First-principles data

| Crystal | Space group | Case | Functional | Remark | Result | observed |
|---|---|---|---|---|---|---|
| W6AgSe8 | R-3 | - | HSE03+SOC | - | calculated band gap 0.00 eV | - |
| TaVCo3Cu | R3m | - | PBEsol+DMFT | - | largest lasting moment of a d shell in the paramagnet 0.781 μB; largest instantaneous moment of a d shell 2.096 μB; mass enhancement of the quasiparticles 1.560 | - |
| ordered Ge0.5Si3.5C | Cm | - | r2SCAN-L | doubtful: so small a gap may close between the k-points | calculated band gap 0.02 eV | - |
| Zr3Ta3In2 | I4mm | - | MACE-MPA-0 (machine-learned potential) | - | volume 20.7 Å³/atom | - |
| PdPb | Cmcm | - | vdW-DF3-opt2 | - | volume 22.1 Å³/atom | - |
| PbBiTe3 | P2_1/m | - | r2SCAN+rVV10 | - | density of states within about 0.2 eV of the Fermi level 0.386 states/eV per atom | - |
| Ba2BiTaO6 | R-3 | 4 GPa | evGW0@PBEsol | - | calculated smallest direct gap 3.639 eV; median energy of the optical transitions 8.323 eV | Ba2BiTaO6 (R-3): band gap 3.2 eV (film, 40 nm, optical absorption) |
| TiCo5 | F-43m | - | PET-OMat-S (machine-learned potential) | - | longitudinal speed of sound in a polycrystal 5.755 km/s; transverse speed of sound in a polycrystal 2.997 km/s; elastic Debye temperature 436.6 K | - |
| K5AgO2Te | P4/mmm | - | r²SCAN | - | density 2.852 g/cm³; mean distance to the nearest neighbour 2.565 Å; lattice constant a 5.374 Å; lattice constant c 9.333 Å; mean distance from the K site to its 2 nearest neighbours 2.691 Å | - |
| Rb2LaYO4 | P2/m | fixed K2LaYO4 cell | PBEsol | - | hole mass (harmonic mean over directions) 0.991 m_e; median energy of the optical transitions 9.026 eV | - |
| LaYBiO2 | P4/mmm | - | r2SCAN+SOC | - | calculated band gap 0.00 eV | - |
| Mn3FeCo2Ni6 | Pmm2 | - | PBEsol | - | density of states within about 0.4 eV of the Fermi level 1.233 states/eV per atom; spin polarisation near the Fermi level 16.03 %; largest spin moment on one atom 2.738 μB | - |